Simulation summary

According to PET-OMat-S (machine-learned potential), tetragonal Ag1 Cl2 Cu1 (space group P4̄m2, #115) has a volume per atom of 23 Å3/atom.

According to MACE-MPA-0 (machine-learned potential), monoclinic Ag2 Au1 O6 Pd3 (space group P2/m, #10) has a volume per atom of 14 Å3/atom.

At the rev-vdW-DF2 level, tetragonal Cu1 Pt2 W1 (space group P4/mmm, #123) (-1.5% biaxial strain in the (100) plane) shows a volume per atom of 14 Å3/atom.

At the revM06 level, tetragonal Br6 In1 Se1 Tl1 (space group I4̄, #82) (remark: doubtful) shows a volume per atom of 31 Å3/atom.

According to TM, hexagonal Ag2 As1 P1 Sr2 (space group P6̄m2, #187) (at 1 GPa) has a volume per atom of 23 Å3/atom.

At the PET-OMat-S (machine-learned potential) level, Sc2ZrAuCu2Al3 (space group Amm2) shows a volume per atom of 18 Å3/atom.

At the PBE0 level, tetragonal Ag1 As1 Sc2 Se2 (space group I4̄m2, #119) shows a volume per atom of 28 Å3/atom.

According to WC, rhombohedral Ag1 In2 La1 (space group R3m, #160) has a volume per atom of 24 Å3/atom.

According to r2SCAN+SOC, tetragonal Mo1 V2 (space group I4₁/amd, #141) has a volume per atom of 14 Å3/atom.

According to LDA, tetragonal Cr1 Ir1 Ta2 (space group P4/mmm, #123) (at 8 GPa) has a volume per atom of 14 Å3/atom.

At the MS1 level, SrCaSc4O8 (space group F-43m) shows a volume per atom of 14 Å3/atom.

At the rev-vdW-DF2 level, rhombohedral S1 Se3 Sn4 (space group R3̄m, #166) shows a volume per atom of 28 Å3/atom.

At the HSE06 level, hexagonal Co2 In3 Zr3 (space group P6̄2m, #189) shows a volume per atom of 19 Å3/atom.

According to PET-MAD-S 1.6 (machine-learned potential), rhombohedral F6 P1 Tl1 (space group R3̄m, #166) has a volume per atom of 15 Å3/atom. Experiment gives F6 P1 Tl1 (Pa-3) a volume of 15.64 Å³/atom (diffraction).

According to HISS, LaRh2Si2N (space group I4/mmm) (+1.5% biaxial strain in the (100) plane) has a volume per atom of 16 Å3/atom.

At the PBEsol level, monoclinic Cu2 S1 Se3 Si1 Zn1 (space group Cm, #8) (+1.6% biaxial strain in the (001) plane) shows a volume per atom of 20 Å3/atom.